DFT results

Calculations on monoclinic Li2SnF6 (space group #12) with PBEsol yield a volume of 10.8 Å³/atom.

With r2SCAN, we obtain for monoclinic ordered Cd0.2Zn0.8S0.4Te0.6 (space group #8) a volume of 25.8 Å³/atom.

With PBEsol, we obtain for orthorhombic CdVO3 (space group #62) a volume of 13.4 Å³/atom. Experimentally, it has a volume of 13.39 Å³/atom (diffraction).

Calculations on triclinic CuSnF6 (space group #2) with r2SCAN yield a volume of 13.0 Å³/atom. In experiments on it, the volume is 13.44 Å³/atom (diffraction).

With r²SCAN+SOC, we obtain for Sc5PtIn4 (space group P4/mmm) a volume of 21.4 Å³/atom.

Calculations on rhombohedral SrMgPd4Sn2 (space group #166) with r²SCAN+D3(BJ)-ATM yield a volume of 19.8 Å³/atom.

Calculations on triclinic CuAgBiO4 (space group #2) with SevenNet-0 (machine-learned potential) yield a volume of 12.8 Å³/atom.

With r2SCAN, we obtain for tetragonal Sc2TiRh3 (space group #123) a volume of 16.1 Å³/atom.

With LDA, we obtain for monoclinic ordered CdSe0.25Te0.5S0.25 (space group #6) a volume of 29.6 Å³/atom.

Calculations on Ca8Ga2Si (space group C2/m) with r2SCAN yield a volume of 30.3 Å³/atom.

Calculations on tetragonal Co2Cu2Al (space group #139) with EAM (force field) yield a volume of 12.4 Å³/atom.

Calculations on rhombohedral ordered ZnS0.75Te0.25 (space group #160) with Stillinger-Weber (force field) yield a volume of 22.2 Å³/atom.

Calculations on Cu2C2N2TeS (space group Pm) with PBEsol yield a volume of 19.5 Å³/atom.

Calculations on tetragonal IrPtGe4 (space group #141) with PBEsol yield a volume of 17.5 Å³/atom.

With MACE-MPA-0+D3(BJ) (machine-learned potential), we obtain for monoclinic Sc4N2O3 (space group #12) a volume of 12.2 Å³/atom.

Calculations on orthorhombic ordered NiGe0.5Si0.5 (space group #26) with r2SCAN yield a volume of 12.6 Å³/atom.

With SevenNet-0 (machine-learned potential), we obtain for tetragonal ordered BiSb2O4Br0.5Cl0.5 (space group #139) a volume of 17.2 Å³/atom.

Calculations on tetragonal CoNiCu3 (space group #107) with r2SCAN yield a volume of 11.1 Å³/atom.

With HSE06, we obtain for monoclinic CuGaOS (space group #14) a volume of 17.2 Å³/atom.

With MACE-MPA-0 (machine-learned potential), we obtain for orthorhombic Zr2Co2Sn (space group #65) a volume of 17.8 Å³/atom.

With SevenNet-l3i5 (machine-learned potential), we obtain for CdHgO2 (space group R-3m) a volume of 17.4 Å³/atom. In the lab, CdHgO2 (C2/m) shows a volume of 15.04 Å³/atom (diffraction).

With PET-OMAD-S (machine-learned potential), we obtain for monoclinic Cu5AgAl9 (space group #5) a volume of 14.2 Å³/atom.

Calculations on VMnCoSi (space group F-43m) with PBEsol yield a volume of 10.9 Å³/atom.

Calculations on Mg3Y4Ru2 (space group P2/m) with SevenNet-0 (machine-learned potential) yield a volume of 25.8 Å³/atom.

Calculations on tetragonal Ti4HfGe3 (space group #140) with r2SCAN yield a volume of 16.6 Å³/atom.

With MACE-MPA-0 (machine-learned potential), we obtain for tetragonal SrMnSb2 (space group #129) (remark: not the ground state) a volume of 27.8 Å³/atom.

With PET-MAD-S 1.6 (machine-learned potential), we obtain for trigonal Y3AsS2 (space group #164) a volume of 22.3 Å³/atom.

With r²SCAN+D3(BJ), we obtain for trigonal ordered SnTe0.25S1.75 (space group #156) a volume of 24.5 Å³/atom.

With PET-MAD-S 1.6 (machine-learned potential), we obtain for orthorhombic ordered Zn0.25Cd0.75Se (space group #38) a volume of 28.6 Å³/atom.

With MACE-MPA-0 (machine-learned potential), we obtain for tetragonal MoNi2Al (space group #123) a volume of 12.5 Å³/atom.

With r2SCAN, we obtain for cubic V6IrRh (space group #200) a volume of 13.5 Å³/atom.

With PBEsol, we obtain for ScRhAs (space group Pnma) a volume of 16.0 Å³/atom.